ordered Hf₀.₄Zr₀.₂Ti₀.₄N [C2/m]
functional: GGA-PBEsol
near-Fermi-level density of states (DOS, window half-width ≈ 0.4 eV): 0.376 states/eV per atom

In [R3̄m], neutral indium self-interstitial (Inᵢ), calculated in a cell of 27 atoms
functional: vdW-DF-cx
remark: doubtful: the cell, or its vacuum, may be too small for this result
near-Fermi-level density of states (DOS, window half-width ≈ 0.4 eV): 0.475 states/eV per atom

ordered NbS₀.₅Se₁.₅ [P6̄m2]
functional: DFT-LDA
remark: doubtful
near-Fermi-level density of states (DOS, window half-width ≈ 0.4 eV): 0.720 states/eV per atom

As4 P1 [Cm]
functional: PBE+D3(BJ)
near-Fermi-level density of states (DOS, window half-width ≈ 0.4 eV): 0.142 states/eV per atom

monoclinic TaS₃, phosphorus at the sulfur position (PS) (site 6 of 9), 1 in every 36 substituted
functional: r²SCAN
near-Fermi-level density of states (DOS, window half-width ≈ 0.4 eV): 0.114 states/eV per atom

C5 Mo1 Si4 [P3m1], arsenic at the carbon position (AsC) (site 3 of 5), 1 in every 20 substituted
functional: r²SCAN
near-Fermi-level density of states (DOS, window half-width ≈ 0.4 eV): 0.161 states/eV per atom

YIn3N4 [Pmmm], Pb substituting for In (site 1 of 2), 16.7% Pb
functional: GGA-PBE
remark: doubtful: the average over energy may be far from the value at the Fermi level itself, and can even change the other way
near-Fermi-level density of states (DOS, window half-width ≈ 0.4 eV): 0.176 states/eV per atom

ordered Ge₀.₃₇₅Sn₀.₆₂₅ [Cm]
functional: GGA-PBEsol
near-Fermi-level density of states (DOS, window half-width ≈ 0.4 eV): 0.182 states/eV per atom

InBP2 [P3m1], Si substituting for In, 25% Si
functional: vdW-DF-cx
remark: doubtful
near-Fermi-level density of states (DOS, window half-width ≈ 0.4 eV): 0.208 states/eV per atom

Pt1 S1 Te3 Ti1 [Pm], selenium at the tellurium position (SeTe) (site 2 of 3), 1 in every 12 substituted
functional: PBE+D3(BJ)
near-Fermi-level density of states (DOS, window half-width ≈ 0.4 eV): 0.284 states/eV per atom

B4 Mg1 Ti1 [P6/mmm], carbon at the boron position (CB), 25% C substitution
functional: GGA-PBE
near-Fermi-level density of states (DOS, window half-width ≈ 0.4 eV): 0.244 states/eV per atom

O3 Os1 [Pm3̄m], chlorine at the oxygen position (ClO), 1 in every 24 substituted
functional: GGA-PBE
remark: doubtful
near-Fermi-level density of states (DOS, window half-width ≈ 0.4 eV): 0.439 states/eV per atom

Ir1 Ni3 Si4 Ti4 [Pm]
functional: r²SCAN
near-Fermi-level density of states (DOS, window half-width ≈ 0.4 eV): 0.567 states/eV per atom

Pd1 S1 Se1 [Pca2₁], neutral palladium vacancy (VPd), calculated in a cell of 24 atoms
functional: SCAN
near-Fermi-level density of states (DOS, window half-width ≈ 0.4 eV): 0.248 states/eV per atom

TiNiSi2 [Pmm2]
functional: RPBE
near-Fermi-level density of states (DOS, window half-width ≈ 0.4 eV): 0.527 states/eV per atom

Nb1 Pt1 S1 Se5 Sn1, sheet
functional: SCAN
remark: doubtful
near-Fermi-level density of states (DOS, window half-width ≈ 0.4 eV): 0.380 states/eV per atom

HfRh3 [Pm-3m]
functional: GGA-PBEsol
near-Fermi-level density of states (DOS, window half-width ≈ 0.4 eV): 0.918 states/eV per atom

L10 FePd, neutral palladium-on-iron antisite (PdFe), (001)-oriented, in-plane biaxial strain of +1.2%, supercell size 32 atoms
functional: GGA-PBE
near-Fermi-level density of states (DOS, window half-width ≈ 0.4 eV): 0.847 states/eV per atom
spin polarisation of the electronic states near the Fermi level: -63.71 %
net spin magnetization integrated over the cell: 50.92 μ_B
maximum local spin moment: 3.056 μ_B

Cr1 N4 Nb1 W2 [P3m1], sulfur at the nitrogen position (SN) (site 6 of 8), 4.17% S substitution
functional: rev-vdW-DF2
near-Fermi-level density of states (DOS, window half-width ≈ 0.4 eV): 0.461 states/eV per atom

Au1 In1 Se1 Te1 [R3m]
functional: GGA-PBE
near-Fermi-level density of states (DOS, window half-width ≈ 0.4 eV): 0.259 states/eV per atom

Sn2Si4C3Ge3 [Pmm2]
functional: GGA-PBE
near-Fermi-level density of states (DOS, window half-width ≈ 0.4 eV): 0.060 states/eV per atom

α-TiAu, zirconium at the titanium position (ZrTi), 1 in every 16 substituted
functional: GGA-PBE
near-Fermi-level density of states (DOS, window half-width ≈ 0.4 eV): 0.626 states/eV per atom

Mo1 Nb2 Si8 Ti1 [C222]
functional: AM05
near-Fermi-level density of states (DOS, window half-width ≈ 0.4 eV): 0.369 states/eV per atom

Ti3Ta2Si3 [Ama2], Sc substituting for Ta (15-fold site), 25% Sc
functional: r²SCAN
near-Fermi-level density of states (DOS, window half-width ≈ 0.4 eV): 0.596 states/eV per atom

Hf1 S8 W3 [P6̄m2], scandium at the tungsten position (ScW) (site 2 of 2), 1 in every 9 substituted
functional: vdW-DF2
near-Fermi-level density of states (DOS, window half-width ≈ 0.4 eV): 0.220 states/eV per atom

FeSi-type MnSi
functional: r²SCAN
near-Fermi-level density of states (DOS, window half-width ≈ 0.4 eV): 0.389 states/eV per atom
spin polarisation of the electronic states near the Fermi level: -26.63 %
maximum local spin moment: 2.265 μ_B
experiment: ordered moment = 0.4 μB (cubic B20, for Mn, 0 K)

RhCuAl4 [I422], Pt substituting for Rh, 1 in 4
functional: GGA-PBE
near-Fermi-level density of states (DOS, window half-width ≈ 0.4 eV): 0.413 states/eV per atom

ordered Sn₀.₂₅Ge₀.₇₅ [P3m1], neutral germanium vacancy (VGe) (next to 4 Ge), calculated in a cell of 36 atoms
functional: r²SCAN
near-Fermi-level density of states (DOS, window half-width ≈ 0.4 eV): 0.179 states/eV per atom

C1 N3 Nb1 Ti3 [R3m], neutral nitrogen-on-carbon antisite (NC), calculated in a cell of 32 atoms
functional: GGA-PBE
near-Fermi-level density of states (DOS, window half-width ≈ 0.4 eV): 0.397 states/eV per atom

C1 N1 Nb2 [Pnnm]
functional: r²SCAN
near-Fermi-level density of states (DOS, window half-width ≈ 0.4 eV): 0.404 states/eV per atom

Al1 Pt3 [I4/mcm], neutral aluminum vacancy (VAl), calculated in a cell of 32 atoms
functional: GGA-PBEsol
near-Fermi-level density of states (DOS, window half-width ≈ 0.4 eV): 0.658 states/eV per atom

In1 Pd3 [Pm3̄m]
functional: r²SCAN
remark: doubtful
near-Fermi-level density of states (DOS, window half-width ≈ 0.4 eV): 0.628 states/eV per atom